| crystal | symmetry | case | method | remark | result | measured |
|---|---|---|---|---|---|---|
| VInO2 | R-3m | - | MACE-MPA-0 (machine-learned potential) | - | wavenumber of the lowest-lying optical phonon at the Brillouin zone centre (negative if imaginary) 51.34 cm⁻¹ | - |
| Ta5NbN6 | P-6 | - | LDA | doubtful | average DOS within approximately ±0.4 eV of the Fermi level 0.114 states/eV per atom | - |
| Sc3GaO | Pm-3m | - | r2SCAN | - | crystal density 4.459 g cm⁻³; mean nearest-neighbour distance 2.354 angstrom; unit-cell parameter a 4.347 angstrom; mean distance between the gallium site and the 12 closest atoms 3.074 angstrom | - |
| HfZr2MoN4 | Pmmm | - | HSE06 | - | average DOS within approximately ±0.2 eV of the Fermi level 0.297 states/eV per atom | - |
| Zn3Ga3Te2SeI3 | P31m | - | rVV10 | without LO-TO splitting | ω_max(Γ) 266 cm⁻¹ | - |
| SiGe | P-3m1 | -0.75% biaxial strain in the (0001) plane | M05 | - | calculated minimum direct band gap 1.769 eV | - |
| Ba2PtSe | P4/mmm | - | PBEsol | - | E_form -1.28 eV atom⁻¹ | - |
| SnIn2S2Te2 | R3m | - | optB88-vdW | - | average DOS within approximately ±0.2 eV of the Fermi level 0.308 states/eV per atom | - |
| Zr2Ti2Ru | R-3m | - | r2SCAN | - | volume per atom 18.5 Å³ per atom | - |
| Na2LiAlI4 | I4/mmm | - | PBEsol | - | wavenumber of the lowest-lying optical phonon at the Brillouin zone centre (negative if imaginary) -50.54 cm⁻¹ | - |
| Nb2RuCu | Fm-3m | - | LDA | - | average DOS within approximately ±0.2 eV of the Fermi level 1.264 states/eV per atom; avg. Fermi velocity vF 2.541 10⁵ m/s | - |
| TiVSi2 | Immm | - | AM05 | doubtful: it includes the strain energy of another functional's geometry | E_form -0.53 eV atom⁻¹ | - |
| Hf2RhGa | P4/mmm | - | PBEsol | - | elastic modulus C44 43.59 GPa | - |
| CuAu-ordered CuInS2 | P-4m2 | (001) in-plane biaxial strain of +1% | PBEsol | - | wavenumber of the lowest-lying optical phonon at the Brillouin zone centre (negative if imaginary) 65.44 cm⁻¹ | - |
| B2 NiAl | - | - | HSE06 | - | volume per atom 11.8 Å³ per atom | volume 11.96 Å³/atom (diffraction) |
| Mg4HgZnO6 | C2/m | - | r2SCAN-L | doubtful: it includes the strain energy of another functional's geometry | E_form -2.14 eV atom⁻¹ | - |
| ScMnFe2Co2 | Imm2 | - | PBEsol | - | net magnetization 1.66 Bohr magnetons per atom | - |
| SrMn2As2 | I4/mmm | at a pressure of 0.5 GPa | SevenNet-l3i5 (machine-learned potential) | - | wavenumber of the lowest-lying optical phonon at the Brillouin zone centre (negative if imaginary) 72.85 cm⁻¹ | - |
| Zn5Se4Te | Imm2 | - | r2SCAN | - | E_form -0.78 eV atom⁻¹ | - |
| ZnCd3P8 | P1 | - | PBEsol | - | bulk modulus 66 GPa | - |
| HfSn2S3Se3 | P3m1 | - | HSE06+D3(BJ) | - | calculated minimum direct band gap 2.027 eV; directional harmonic mean hole mass ⟨1/mh*⟩⁻¹ 0.337 m_0 | - |
| TaNbCuAl3 | R3m | -2% axial strain in the [1-100] direction | r2SCAN | without LO-TO splitting | ω_max(Γ) 567 cm⁻¹ | - |
| LiAgZnBr4 | I-4 | - | TM | - | me* 0.33 m_0 | - |
| BaSr2SnN | P4/mmm | - | HSE06 | - | bulk modulus 39 GPa | - |
| WPtNi | P4/nmm | - | PBEsol | - | net magnetization 0.19 Bohr magnetons per atom | - |
| Sc2PN | P4/mmm | at a pressure of 1.5 GPa | PBEsol | - | average DOS within approximately ±0.2 eV of the Fermi level 0.080 states/eV per atom | - |
| PbSn2ZnS4 | Cm | (100) in-plane biaxial strain of +3% | HSE06 | - | volume per atom 26.5 Å³ per atom | - |
| K2PtS2 | Immm | (010) in-plane biaxial strain of +2% | r2SCAN | - | unit-cell parameter a 3.689 angstrom; b 7.008 angstrom; unit-cell edge length c 9.590 angstrom; crystal density 4.520 g cm⁻³; mean nearest-neighbour distance 2.747 angstrom; shortest K–neighbor distance in the first coordination shell 3.286 angstrom | K2PtS2 (Immm): a = 3.59, b = 7.08, c = 9.37 Å (diffraction, on the paper's own axes) |
| MnZn3Te4 | P-42m | (110) in-plane biaxial strain of +0.8% | HSE06 | - | strain along the (110) plane normal -0.605 % | - |
| BaPtZn | P63/mmc | -1% uniaxial strain along [11-20] | HSE06 | - | average DOS within approximately ±0.2 eV of the Fermi level 0.360 states/eV per atom; energy relative to the unstrained structure 0.469 meV/atom; longitudinal stress in uniaxial tension (+) or compression (−) -0.586 GPa | - |
| PbRuTeO6 | P312 | (0001) in-plane biaxial strain of +1% | HISS | - | volume per atom 14.2 Å³ per atom | - |
| CsTlCu2Br3Cl | P1 | - | PET-OMAD-S (machine-learned potential) | - | E_form -0.86 eV atom⁻¹ | - |